Computed values

Task: estimate the DFT (LDA) result for zincblende zirconium(IV) carbide.
Answer: volume 16 Å³/atom
Experiment gives ZrC (Fm-3m) a volume of 12.98 Å³/atom (298 K, diffraction).

Q: What does DFT (LDA) give for Cs3BrI2 (P4/mmm)?
A: The bulk modulus is 19 GPa.

Q: What does DFT-r2SCAN give for Ir7Pt (Cmmm) (-2.4% (010) biaxial strain)?
A: The density of states within about 0.2 eV of the Fermi level is 0.904 states/eV per atom, the energy relative to the unstrained cell is 34.63 meV/atom and the mean in-plane stress, positive in tension is -16.97 GPa.

Q: What does DFT-PBE give for BaPbTi2O6 (I4mm) (remark: doubtful)?
A: The hole mass (harmonic mean over directions) is 1.552 m_e.

Q: What does MACE-MPA-0 (machine-learned potential) give for SrAlSn (P63/mmc)?
A: The elastic constant C44 is 32.39 GPa, the Poisson's ratio (Hill average) is 0.232, the longitudinal speed of sound in a polycrystal is 4.249 km/s, the transverse speed of sound in a polycrystal is 2.510 km/s and the elastic Debye temperature is 270.4 K.

Q: What does SevenNet-l3i5 (machine-learned potential) give for HfSn3O8 (C2/m) (+0.8% (001) biaxial strain)?
A: The energy relative to the unstrained cell is 1.218 meV/atom and the mean in-plane stress, positive in tension is 1.936 GPa.

Task: estimate the DFT-PBEsol result for MnAgGe (I4/mmm).
Answer: density 8.305 g/cm³, mean distance to the nearest neighbour 2.490 Å, lattice constant a 3.726 Å, lattice constant c 13.56 Å and mean distance from the Mn site to its 5 nearest neighbours 2.602 Å

Task: estimate the DFT-PBEsol result for GeSi2O6 (C2) (remark: doubtful).
Answer: hole mass (harmonic mean over directions) 3.532 m_e